DFT-HSE06 run on Fr2CuCl5 (P4/mmm), -0.75% biaxial strain in the (001) plane finished: calculated band gap = 0.0 eV
GW (G0W0 from PBEsol) run on LiF2H (R-3m, rhombohedral) finished: calculated band gap = 12.7 eV
DFT-PBEsol run on VRhAuZn (I-4m2, tetragonal) finished: calculated band gap = 0.0 eV
DSH run on SrBr2 (P63/mmc, hexagonal) finished: calculated band gap = 5.0 eV
DFT-HSE06 run on Mg5ZrTa3 (C2/m, monoclinic), C2/m order with 43% unlike pairs finished: calculated band gap = 0.0 eV
PBEsol+DMFT run on FeSi (P21/c, monoclinic), +0.8% uniaxial strain along [100] finished: calculated band gap = 0.0 eV; vs expt.: unstrained FeSi (B20 (ε), P213): band gap 0.05 eV
HSE06+D3 run on SnCl3Br (Pmn21), at 2 GPa finished: calculated band gap = 4.1 eV
PBE0 run on Bi2Sb4SeTe8 (P3m1, trigonal), +2.25% shear strain between [1-100] and [11-20] finished: calculated band gap = 1.0 eV
HSE06@PBE run on 4H-ZnS, -1% uniaxial strain along [0001] finished: calculated band gap = 3.5 eV; vs expt.: unstrained ZnS (4H, P63mc): band gap 3.85 eV
DFT (LDA) run on Sn3O4 (P21/c, monoclinic) finished: calculated band gap = 2.1 eV; vs expt.: Sn3O4 (P21/c): band gap 2.61 eV (nanostructure, diffuse reflectance)
DFT-r2SCAN run on Tl2SCl4Br2 (I4/mmm, tetragonal) finished: calculated band gap = 1.8 eV
DFT-HSE06 run on Sr4Sn3O10 (I4/mmm), +1.6% biaxial strain in the (100) plane finished: calculated band gap = 3.3 eV
r2SCAN+D3(BJ) run on Cs6H2ClF3 (Cm, monoclinic) finished: calculated band gap = 3.6 eV
r2SCAN+D3(BJ)-ATM run on C10H12Br2CuN4O2 (P-1, triclinic), at 4 GPa finished: calculated band gap = 0.8 eV
DFT-HSE06 run on Sr2Ca2Bi2Se (I4/mmm), at 2 GPa finished: calculated band gap = 1.1 eV
DFT-HSE06 run on Cs4Au2PAs (Amm2) finished: calculated band gap = 1.5 eV
r2SCAN0 run on FeSi-type RuGe (remark: doubtful) finished: calculated band gap = 1.4 eV; vs expt.: band gap 0.15 eV (B20 cubic, ceramic, electrical resistivity)
DFT-r2SCAN run on CsNaCd2Sb2 (P-3m1, trigonal), +3% uniaxial strain along [1-100], other dimensions held finished: calculated band gap = 0.0 eV
DFT-r2SCAN run on TiVCu (Cmmm, orthorhombic), on the lattice of HfTiCu (remark: doubtful) finished: calculated band gap = 0.0 eV
HSE06+D3 run on ZrSn2S2Se4 (Cm, monoclinic) finished: calculated band gap = 1.0 eV
DFT-HSE06 run on Bi2CN2O2 (P-3m1, trigonal) finished: calculated band gap = 2.9 eV
DFT-HSE06 run on SbNO (I212121, orthorhombic), -4.5% uniaxial strain along [001] finished: calculated band gap = 2.6 eV
DFT-PBEsol run on MnNi2InN (P4/mmm, tetragonal) finished: calculated band gap = 0.0 eV
DFT-r2SCAN run on LaBi2O4Cl (P4/mmm, tetragonal) finished: calculated band gap = 1.7 eV; vs expt.: LaBi2O4Cl (P21/c): band gap 2.79 eV (powder, optical absorption edge)
DFT-HSE06 run on NbZr2C2 (Immm, orthorhombic) finished: calculated band gap = 0.0 eV
DFT-HSE06 run on Mg2CoZn3 (R-3m, rhombohedral), +1.2% shear strain between [11-20] and [1-100] finished: calculated band gap = 0.0 eV
evGW0@r2SCAN run on Bi6O8Se (R-3, rhombohedral), on the lattice of Bi6O8S finished: calculated band gap = 2.7 eV
OFR2 run on IrRu7 (Fm-3m, cubic) finished: calculated band gap = 0.0 eV
DFT-r2SCAN run on Au (Im-3m) finished: calculated band gap = 0.0 eV; vs expt.: Au (Fm-3m): band gap 0 eV (a metal, no gap)
GLLB-SC run on Ru2Ge3 (R-3c, rhombohedral), -0.5% biaxial strain in the (10-10) plane finished: calculated band gap = 0.2 eV; vs expt.: unstrained Ru2Ge3 (tetragonal (high-temperature), P-4c2): band gap 0.34 eV (high-temperature phase, from resistivity, resistivity vs temperature)
GW (G0W0 from r2SCAN) run on SnPtS2Se2 (Pm, monoclinic), on the lattice of TiPtS2Se2 finished: calculated band gap = 1.1 eV
rVV10 run on C20H20S2 (P-1, triclinic), at 2 GPa finished: calculated band gap = 2.4 eV